Simulation summary

Calculations on C<sub>9</sub>H<sub>12</sub>Cu<sub>2</sub>N<sub>8</sub>O<sub>3</sub> (space group P-1) with r2SCAN+rVV10 yield a cell volume per atom of 9.8 A^3/atom.
Calculations on Cs<sub>2</sub>LiInSb<sub>2</sub> (space group Ibam) with r2SCAN+rVV10 yield a cell volume per atom of 36.2 A^3/atom.
Calculations on Pd<sub>8</sub>Cu<sub>3</sub>Au<sub>8</sub> (space group P-1) with r²SCAN yield a cell volume per atom of 15.5 A^3/atom.
Calculations on In<sub>2</sub>Sn<sub>2</sub>Te<sub>5</sub> (space group C2/m) with r2SCAN+rVV10 yield a cell volume per atom of 35.9 A^3/atom.
Calculations on Cs2AgAmI6 (space group Fm-3m) with r2SCAN+rVV10 yield a cell volume per atom of 43.9 A^3/atom.
Calculations on Cs<sub>2</sub>AgInAt<sub>6</sub> (space group Fm-3m) with r2SCAN+rVV10 yield a cell volume per atom of 44.3 A^3/atom.
With r2SCAN+rVV10, we obtain for RbAgHfTeSe2 (space group P21/m) a cell volume per atom of 28.0 A^3/atom.
Calculations on TlIn2AcI6 (space group R3) with r2SCAN+rVV10 yield a cell volume per atom of 47.5 A^3/atom.
With r²SCAN, we obtain for TaRh<sub>3</sub>Al<sub>2</sub> (space group P4/mmm) a cell volume per atom of 14.0 A^3/atom.
Calculations on V3Ni12Ga (space group P4/mmm) with r²SCAN yield a cell volume per atom of 10.9 A^3/atom.
Calculations on FrYS2 (space group P63/mmc) with r2SCAN+rVV10 yield a cell volume per atom of 29.4 A^3/atom.
Calculations on DySnGe (space group Cmcm) with r²SCAN yield a cell volume per atom of 23.6 A^3/atom.
Calculations on tin(II) oxide (space group P2<sub>1</sub>2<sub>1</sub>2<sub>1</sub>) with r²SCAN yield a cell volume per atom of 19.6 A^3/atom. As measured, SnO (P4/nmm) has a volume of 17.48 Å³/atom (diffraction).
Calculations on NiPt2Zn (space group Cmmm) with r²SCAN yield a cell volume per atom of 13.6 A^3/atom.
Calculations on Ta4MnRu3 (space group Pmmm) with r²SCAN yield a cell volume per atom of 15.4 A^3/atom.
Calculations on TlZrS<sub>2</sub>F (space group P2<sub>1</sub>/m) with r²SCAN yield a cell volume per atom of 24.0 A^3/atom.
With r²SCAN, we obtain for BaPd<sub>2</sub>GeSb (space group P4/nmm) a cell volume per atom of 22.8 A^3/atom.
With r2SCAN+U, we obtain for CePu<sub>2</sub>O<sub>6</sub> (space group P-3m1) a cell volume per atom of 13.3 A^3/atom.
Calculations on TlPHSe3 (space group C2/m) with r2SCAN+rVV10 yield a cell volume per atom of 24.3 A^3/atom.
With r²SCAN, we obtain for Zr<sub>11</sub>Co<sub>4</sub>Zn<sub>9</sub> (space group Cmmm) a cell volume per atom of 17.4 A^3/atom.
Calculations on RbCaCeCl<sub>6</sub> (space group P-31c) with r2SCAN+U yield a cell volume per atom of 35.1 A^3/atom.
Calculations on Y<sub>4</sub>GaSe<sub>2</sub>S (space group P2/m) with r²SCAN yield a cell volume per atom of 23.9 A^3/atom.
With r²SCAN, we obtain for La<sub>6</sub>NiRhIr<sub>2</sub> (space group R3) a cell volume per atom of 29.4 A^3/atom.
Calculations on LaCu<sub>2</sub>PuO<sub>2</sub>Te<sub>2</sub> (space group P4mm) with r²SCAN yield a cell volume per atom of 20.0 A^3/atom.
Calculations on C<sub>18</sub>H<sub>18</sub>N<sub>8</sub>Pd (space group P-1) with r2SCAN+rVV10 yield a cell volume per atom of 9.1 A^3/atom. In the lab, it shows a volume of 9.71 Å³/atom (293 K, diffraction).
With r²SCAN, we obtain for TaNb3S6 (space group P6322) a cell volume per atom of 18.3 A^3/atom.
Calculations on MnCo<sub>3</sub> (space group Pm-3m) with r²SCAN yield a cell volume per atom of 11.7 A^3/atom.
With r²SCAN, we obtain for Mg<sub>2</sub>MnTi<sub>3</sub>S<sub>8</sub> (space group R-3m) a cell volume per atom of 19.9 A^3/atom.
With r²SCAN, we obtain for YPt3Si2 (space group C2/m) a cell volume per atom of 16.7 A^3/atom.
With r2SCAN+rVV10, we obtain for LaBi<sub>2</sub>Cu<sub>2</sub>O<sub>4</sub>S<sub>2</sub> (space group I4/mmm) a cell volume per atom of 16.5 A^3/atom.
Calculations on K<sub>2</sub>ZnI<sub>2</sub>Br<sub>2</sub> (space group Ama2) with r2SCAN+rVV10 yield a cell volume per atom of 35.6 A^3/atom.
With r2SCAN+rVV10, we obtain for Y<sub>8</sub>GeP<sub>3</sub>Te<sub>4</sub> (space group R-3m) a cell volume per atom of 26.1 A^3/atom.